When L12 CrPd3 in No. 221 is calculated with mBEEF (remark: not the ground state), the density of states within about 0.2 eV of the Fermi level is 1.329 states/eV per atom, the mean Fermi velocity is 2.793 10⁵ m/s, the spin polarisation near the Fermi level is 46.23 % and the largest spin moment on one atom is 3.462 μB.

When rhombohedral Bi2Te3 in No. 166 (ε_[11-20] = -3%, uniaxial) is calculated with r²SCAN+D3(BJ), the theoretical smallest direct gap is 0.699 eV. Experiment gives unstrained Bi2Te3 (R-3m) a smallest direct gap of 0.18 eV.

When Zr2Se in No. 63 is calculated with r2SCAN meta-GGA, the volume is 21.9 Å³ per atom. In the lab, Zr2Se (Pnnm) shows a volume of 19.98 Å³/atom (diffraction).

When ScInGa2N4 in R-3m (-2.4% biaxial strain in the (0001) plane) is calculated with DFT (PBEsol), the lattice constant a is 3.046 Å, the lattice constant c is 30.57 Å, the density is 7.204 g/cm³, the mean distance to the nearest neighbour is 2.146 Å, the shortest distance from Sc to its first shell of neighbours is 2.181 Å and the longest distance from Sc to its first shell of neighbours is 2.181 Å.

We ran r2SCAN meta-GGA on Ca2NI in No. 194 (under 1.5 GPa pressure) and found that its lattice constant a is 3.776 Å, its lattice constant c is 14.36 Å, its density is 4.141 g/cm³, its mean distance to the nearest neighbour is 2.673 Å, its shortest distance from I to its first shell of neighbours is 3.245 Å and its longest distance from I to its first shell of neighbours is 3.245 Å.

We ran r2SCAN meta-GGA on Ti2NiPtGe2 in No. 115 and found that its volume is 16.2 Å³ per atom.

We ran r²SCANh on HgZn5S6 in No. 21 and found that its theoretical smallest direct gap is 2.608 eV.

We ran r²SCAN0 on Cd6Be2Se5Te3 in No. 156 and found that its volume is 27.8 Å³ per atom.

We ran HSE06 hybrid DFT on LaGaSe2 in No. 26 and found that its theoretical band gap is 0.96 eV.

We ran DFT-LDA on Ba4SeS2Te in Pmmm (+1.5% uniaxial strain along [001]) and found that its theoretical smallest direct gap is 1.634 eV.

When LiYTe2 in P-3m1 is calculated with DFT (PBEsol), the lowest optical phonon at the zone centre (negative if imaginary) is 93.69 cm⁻¹, the mean electronic relative permittivity is 10.11 and the long-wavelength refractive index (mean over directions) is 3.179.

When LiKO in No. 160 is calculated with DFT (PBEsol), the lowest optical phonon at the zone centre (negative if imaginary) is 180.5 cm⁻¹, the mean electronic relative permittivity is 3.226 and the long-wavelength refractive index (mean over directions) is 1.796.